First-principles data

SrHfN2 (Pna21, No. 33); r2SCAN; rigidity modulus 37 GPa; elastic modulus (E) 98 GPa
Sc3Ta2InB8Sb (P3m1, No. 156); r2SCAN; V/N 12.2 A^3/atom
Sn4O7(NO3)2 (P21, No. 4); rev-vdW-DF2; formation energy -1.15 eV atom⁻¹
BiAlS3 (Pm, No. 6), S vacancy (VS); the study of a defect in HSE06 (with r²SCAN+rVV10's lattice and size correction); donor level below the CBM (HSE06) 1.35 eV; HSE06 acceptor ionisation energy of the defect, measured from the top of the valence band 1.98 eV; depth of the deepest anion vacancy level from the nearest band edge (HSE06) 1.35 eV
arsenic triselenide (As2Se3) (P21/c, No. 14); HSE06+D3; total magnetic moment per atom 0.00 Bohr magnetons per atom
Cs3Al11O18 (P21/m, No. 11); r²SCAN+rVV10; bulk modulus B 92 GPa
Ru7IrO16 (Immm, No. 71), (114) facet; r2SCAN; γ_surf 1.63 J m⁻²
Cd9Te7Se2 (F222); HSE06; calculated direct gap E_g^dir 1.47 eV
HoErOsB6 (Pbam, No. 55), (041) facet; r²SCAN+rVV10; γ_surf 2.76 J m⁻²
Cu3VTe3Se (R3m, No. 160); HSE06; calculated direct gap E_g^dir 1.46 eV; calculated band gap with SOC 0.99 eV
CsTi24Ta6Ga9C18O6 (P-62m, No. 189); r2SCAN; elongation of the Wulff shape 1; flatness of the minimum-surface-energy crystal shape 5.98; surface area fraction of the dominant form on the equilibrium crystal shape 77 %; mean specific surface energy of the Wulff polyhedron 0.60 J m⁻²; formation energy of a 5 nm nanoparticle -1.105 eV atom⁻¹; sphericity of the Wulff shape 0.56
ScTa2WC4 (P4/mmm, No. 123), (100) facet; r2SCAN; γ_surf 1.54 J m⁻²
La4GeN3 (P21/m, No. 11), (103) facet; RPBE; nitrogen adsorption energy calculated with the RPBE functional -0.73 eV
MgCdS2 (Pna21, No. 33), (120) facet; r2SCAN; γ_surf 0.52 J m⁻²
Ta2Ga2C (P63/mmc, No. 194); r²SCAN+rVV10; rigidity modulus 94 GPa; elastic modulus (E) 239 GPa
La5CSb3 (P63/mcm, No. 193); r2SCAN; V/N 29.7 A^3/atom
RbKCuVSe4 (P2/c, No. 13); r²SCAN+rVV10; total magnetic moment per atom 0.00 Bohr magnetons per atom
NiTiTe3 (P63mc, No. 186); r²SCAN+rVV10; V/N 23.4 A^3/atom
Sc6TeO12 (R-3); r2SCAN; rigidity modulus 85 GPa; elastic modulus (E) 220 GPa
Na2MgGeO4 (Pc), (110) surface; r2SCAN (remark: may be polar); γ_surf 0.94 J m⁻²
LiCuAl2S4 (I-4, No. 82); r2SCAN; theoretical density 2.77 g/cm³; ΔE vs. competing phases 6 meV atom⁻¹; E_coh 4.28 eV atom⁻¹
Ti2Os3Si (P63/mmc); r2SCAN; total magnetic moment per atom 0.00 Bohr magnetons per atom
LiNbO3-type ZnGeO3 (R3c); r2SCAN; bulk modulus B 226 GPa
PtRuP8F24 (R3m, No. 160); HSE06+D3; calculated band gap with SOC 2.26 eV; theoretical density 3.05 g/cm³; ΔE vs. competing phases 92 meV atom⁻¹
La2Co2Si2I (I4/mmm); r2SCAN; theoretical density 6.07 g/cm³; ΔE vs. competing phases 8 meV atom⁻¹; E_coh 4.87 eV atom⁻¹; total DOS at the Fermi energy 0.32 per eV per atom
aluminum (Al) (Pm, No. 6); r2SCAN; V/N 17.9 A^3/atom; vs measured: Al (Fm-3m): volume = 16.60 Å³/atom (diffraction)
Mg2Sc7InTiTe14Se2 (R3m, No. 160); HSE06; calculated direct gap E_g^dir 0.70 eV
Co4Ge3As (R3, No. 146); r2SCAN; rigidity modulus 61 GPa; elastic modulus (E) 159 GPa
Pt4CuB2 (P-3m1); r2SCAN; V/N 12.7 A^3/atom
Sr2Sb (I4/mmm, No. 139); r²SCAN+rVV10; rigidity modulus 23 GPa; elastic modulus (E) 55 GPa
Cu8Ta2WS12 (I-42m, No. 121); r²SCAN+rVV10; V/N 20.3 A^3/atom
WSb11As12Te36 (Pm, No. 6); r²SCAN+rVV10; maximum magnetic moment on an individual atom 1.71 μ_B; magnetization 0.00 T; energy gain of the FM state over the most stable alternative spin configuration -8 meV per magnetic atom